DFT results

perovskite InCrO3 was studied in DFT-r2SCAN, where its bulk modulus K equals 214 GPa.
Within DFT-r2SCAN, BaMgTiTe4 (I-4, tetragonal) is found to have a bulk modulus K of 21 GPa.
MgSc2WO4N2 (P1) was studied in DFT-r2SCAN, where its bulk modulus K equals 176 GPa.
Within DFT-r2SCAN, Mn4GaGe (P-6m2, hexagonal) is found to have a bulk modulus K of 88 GPa.
V3Tc3MnRu (R-3m) was studied in DFT-r2SCAN, where its bulk modulus K equals 254 GPa.
K2CoP (Amm2, orthorhombic) was studied in DFT-PBEsol, where its bulk modulus K equals 24 GPa.
Within DFT-r2SCAN, Fe4Rh2O9 (P-3c1, trigonal) is found to have a bulk modulus K of 225 GPa.
GaSnO3 (R-3, rhombohedral) was studied in DFT-r2SCAN, where its bulk modulus K equals 180 GPa.
Within DFT-r2SCAN, BiGeSbO6 (P312) is found to have a bulk modulus K of 159 GPa.
Within r2SCAN+rVV10, LiCuAl2Te4 (I-4) is found to have a bulk modulus K of 44 GPa.
Within r2SCAN+U, FeTiSiO5 (Cc, monoclinic) is found to have a bulk modulus K of 144 GPa.
Within DFT-r2SCAN, MgAlNbWN4 (Pmma, orthorhombic) is found to have a bulk modulus K of 294 GPa.
Within r2SCAN+rVV10, Al2CS (P-3m1, trigonal) is found to have a bulk modulus K of 61 GPa.
Na4Fe3AlO8 (P1, triclinic) was studied in r2SCAN+U, where its bulk modulus K equals 79 GPa.
Mg2Pd3Ti2O12 (P-1) was studied in r2SCAN+U, where its bulk modulus K equals 118 GPa.
GaTc3O12 (R3, rhombohedral) (no spin) was studied in DFT-r2SCAN, where its bulk modulus K equals 66 GPa.
Within r2SCAN+rVV10, Cs4Cu3AuTe14Se2 (P1, triclinic) is found to have a bulk modulus K of 18 GPa.
Within DFT-r2SCAN, Ba2ReO3N (Cmcm, orthorhombic) is found to have a bulk modulus K of 128 GPa.
Within DFT-r2SCAN, YB4 (P4/mbm, tetragonal) is found to have a bulk modulus K of 184 GPa. When it is measured, the bulk modulus is 185 GPa (powder, high-pressure X-ray diffraction).
Within DFT-r2SCAN, Ag3Fe3Al2O3F12 (R32) is found to have a bulk modulus K of 86 GPa.
GeS2 (Fd-3m, cubic) was studied in DFT-r2SCAN, where its bulk modulus K equals 60 GPa. Measurements on GeS2 (amorphous) find a bulk modulus of 13.5 GPa.
B2As (Fddd, orthorhombic) was studied in r2SCAN+rVV10, where its bulk modulus K equals 66 GPa.
Within DFT-PBEsol, CrNb5O6 (P4/mmm, tetragonal) is found to have a bulk modulus K of 259 GPa.
Nb3Mn3ZnSi2 (P-6) was studied in DFT-r2SCAN, where its bulk modulus K equals 154 GPa.
Ba2MnTaO6 (I4/mmm) was studied in r2SCAN+U, where its bulk modulus K equals 148 GPa.
Within DFT-r2SCAN, RhTi4N3 (R-3m, rhombohedral) is found to have a bulk modulus K of 250 GPa.
Within DFT-PBEsol, TiNb2Fe2Ru2Ga (P-4m2, tetragonal) is found to have a bulk modulus K of 228 GPa.
Within r2SCAN+U, Fe4Pt3O12 (P6_3/mmc, hexagonal) is found to have a bulk modulus K of 183 GPa.
Within DFT-r2SCAN, YAlB4 (P4/mmm, tetragonal) is found to have a bulk modulus K of 169 GPa.
Al2VO4 (R-3m, rhombohedral) was studied in DFT-r2SCAN, where its bulk modulus K equals 79 GPa.
Within DFT-r2SCAN, Ba6In4NHOF24 (P1, triclinic) is found to have a bulk modulus K of 61 GPa.
Rb2PdCr2Te4 (Fmmm) was studied in r2SCAN+rVV10, where its bulk modulus K equals 19 GPa.